DFT results

When chalcopyrite BCuSe2 (biaxial ε∥ = -4.5%, (001) plane) is calculated with SOGGA11, the average volume per atom is 16.2 Å³/atom.
We ran PBEsol on AgCu (P4/mmm, no. 123) and found that its lattice parameter a is 2.782 Å, its unit-cell parameter c is 3.631 Å, its density is 10.13 g/cm^3 and its nearest-neighbor distance averaged over all atoms is 2.677 Å. As measured, AgCu (amorphous) has a density of 9.75 g/cm³ (metallic glass).
We ran rev-vdW-DF2 on P (Pmna, no. 53) and found that its average volume per atom is 18.7 Å³/atom. When P (Cmce) is measured, the volume is 19.03 Å³/atom (293 K, diffraction).
We ran PBEsol on NbTa2W5 (Cmmm, no. 65) and found that its average volume per atom is 16.3 Å³/atom.
We ran GAM on Al2Cu3ScSe6 (C2, no. 5) and found that its harmonic average of the effective mass of holes over crystal directions is 0.650 m_e.
We ran PET-MAD-S 1.6 (machine-learned potential) on ordered ScTe0.75Se0.25 (Cmmm, no. 65) (Imma ordered phase, 42% dissimilar pairs) and found that its polycrystalline shear wave velocity is 2.462 km/s and its Debye temperature ΘD from the average sound velocity is 283.1 K.
We ran r²SCAN on Y2ScAlO6 (R-3) and found that its ΔEf is -3.74 eV/atom.
When BiCl6Na (R-3m, no. 166) is calculated with PET-OMat-S (machine-learned potential), the average volume per atom is 35.0 Å³/atom.